Simulation summary

Compound & Space group & Case & Functional & Remark & Result & observed \\
\hline
Ca4Pd2N & I4/mmm & - & HSE03 & - & density of electronic states g(E) within roughly 0.2 eV on either side of the Fermi level 0.425 states/eV per atom & - \\
AsCuSe₂ & Pnma & isolated sheet, layer count 1 & r2SCAN+rVV10 & - & cleaving energy 0.58 J/m2 & - \\
Mg2PbSe2Te & Cmc21 & - & HSE06 & doubtful: it includes the strain energy of another functional's geometry & E_form -1.00 eV per atom & - \\
CdGaNO & Pca2₁ & In(Ga) defect, 1 out of 8 & HSE06 & - & theoretical largest gap near E_F 1.517 eV; theoretical highest occupied to lowest unoccupied eigenvalue gap 1.517 eV & - \\
AgCNO & Cmcm & Cr(Ag) defect, doped with 25% chromium & rVV10 & doubtful: the moment doesn't fit the electron count, so bands are partly filled on this k-mesh & theoretical largest gap near E_F 0.449 eV; theoretical highest occupied to lowest unoccupied eigenvalue gap 0.000 eV & undoped AgCNO (Cmcm): optical gap = 4.0 eV (optical) \\
ordered Mg₂Si₀.₂₅Ge₀.₇₅ & Pm3̄m & Sb(Ge) defect, 1 out of 6 & HSE06 & - & theoretical largest gap near E_F 0.341 eV; theoretical highest occupied to lowest unoccupied eigenvalue gap 0.000 eV & - \\
Al6NAsSb4 & C2 & Te substituting for Sb (site 1 of 4), 6.25% Te & r²SCAN & - & theoretical highest occupied to lowest unoccupied eigenvalue gap 0.000 eV & - \\
F₄Fr₂Mg(100) surface & I4/mmm & d_slab = 6.3 Å & r²SCAN & - & specific surface energy 0.38 J/m2 & - \\
LaZn2In & Pmma & - & r²SCAN & - & density of electronic states g(E) within roughly 0.2 eV on either side of the Fermi level 0.367 states/eV per atom & - \\
AgIn₂Ni₂ & P3m1 & - & PBEsol & - & theoretical band-gap energy 0.00 eV & - \\
Ti4CrPd3 & P4/mmm & - & r²SCAN & - & c33 200.2 GPa; c44 55.73 GPa; polycrystalline Poisson's ratio ν (Hill average) 0.406; v_L (polycrystal) 5.210 km s⁻¹; polycrystalline transverse sound velocity 2.069 km s⁻¹; elastic Debye temperature θ_D 282.6 K & - \\
Zn3Al & I4/mmm & Ge substituting for Al, 1 in 8 & HSE06 & - & density of electronic states g(E) within roughly 0.4 eV on either side of the Fermi level 0.288 states/eV per atom & - \\
RhSb₂Sr₆ & P6̄2m & - & PBEsol & without LO-TO splitting & top zone-centre optical mode 153 cm⁻¹ & - \\
KNaWO2F4 & P4/nmm & - & HSE06 & - & lattice parameter along the a axis 6.045 Å; cell parameter along the c axis 8.316 Å & - \\
ordered Mg₀.₄Cd₀.₄Zn₀.₂S(100) surface & Imm2 & d_slab = 6.0 Å & r2SCAN+D3(BJ)-ATM & - & electron affinity 3.59 eV & - \\
Co₃Cu₄Ni & P3m1 & - & rMS-RPBEl & - & density of electronic states g(E) within roughly 0.4 eV on either side of the Fermi level 0.706 states/eV per atom; spin polarization near the Fermi level -54.58 %; max. atomic spin moment m_s 1.844 μ_B & - \\
CeSi₂(110) surface & I4₁/amd & d_slab = 8.6 Å & MACE-MPA-0 (machine-learned potential) & - & specific surface energy 1.04 J/m2 & - \\
Au₂BaInZn(100) surface & I4̄m2 & d_slab = 9.0 Å & vdW-DF3-opt2 & - & work function 3.52 eV & - \\
ordered VSnS₂.₅Se₁.₅ & Cm & isolated sheet, layer count 1 & HSE06+D3(BJ) & doubtful: the cells may be in different spin or electronic states, so their differences needn't come from the stated change & max. atomic spin moment m_s 1.327 μ_B & - \\
NbRu₂Zr(110) surface & Fm3̄m & d_slab = 4.5 Å & PBEsol & - & theoretical band-gap energy 0.00 eV & - \\
C₄TaW₂Zr(010) surface & P2₁/m & d_slab = 4.7 Å & r²SCAN & - & density of electronic states g(E) within roughly 0.2 eV on either side of the Fermi level 0.426 states/eV per atom & - \\
Ag₃PTe₄ & Pmn2₁ & - & HSE03 & - & electron effective mass m* 0.10 m_e & - \\
AsK & P2₁2₁2₁ & neutral V(K) defect (9-fold site), calculated in a cell of 32 atoms & r²SCAN & - & average outward breathing displacement of the defect's nearest neighbours -0.059 Å; maximum change in position of a host atom 0.454 Å & - \\
Al₄GaLa₂Si & Amm2 & - & PBEsol & - & E_form -0.51 eV per atom & - \\
ordered In₀.₅Ga₁.₅NAs & Pm & Sn(As) defect (next to 3 Ga and 1 In), 1 out of 8 & r2SCAN+SOC & - & density of electronic states g(E) within roughly 0.4 eV on either side of the Fermi level 0.118 states/eV per atom & - \\
Cu₂HfSc₃(110) surface & P4mm & d_slab = 9.0 Å & PBEsol & - & density of electronic states g(E) within roughly 0.2 eV on either side of the Fermi level 1.306 states/eV per atom; max. atomic spin moment m_s 0.000 μ_B & - \\
chalcopyrite CuInSe2 & I-42d & Ru substituting for In, 1 in 8 & HSE12s & doubtful: the run may have ended in a false, metastable or unconverged electronic or spin state & theoretical highest occupied to lowest unoccupied eigenvalue gap 0.000 eV & - \\
KTaO3 & R-3 & (11-20) surface, 10.9 Å film & rev-vdW-DF2 & - & electron affinity 2.16 eV & - \\
NdSe₂Tl & R3̄m & - & PBEsol & not the ground state & density of electronic states g(E) within roughly 0.2 eV on either side of the Fermi level 1.424 states/eV per atom; Fermi velocity averaged over the Fermi surface 0.744 10⁵ m/s; spin polarization near the Fermi level 98.92 %; max. atomic spin moment m_s 2.946 μ_B & - \\
HfSi₂(0001) surface & P6₂22 & d_slab = 11.3 Å & PBEsol & - & specific surface energy 1.96 J/m2 & - \\
GeRu₂SiY(100) surface & I4mm & d_slab = 6.2 Å & HSE06 & - & theoretical band-gap energy 0.00 eV & - \\
Sr2CrNbO6 & C2/m & - & HSE06 & not the ground state & theoretical largest gap near E_F 3.237 eV; theoretical highest occupied to lowest unoccupied eigenvalue gap 3.237 eV; max. atomic spin moment m_s 2.552 μ_B & Sr2CrNbO6 (Fm-3m): band gap = 2.36 eV (diffuse reflectance) \\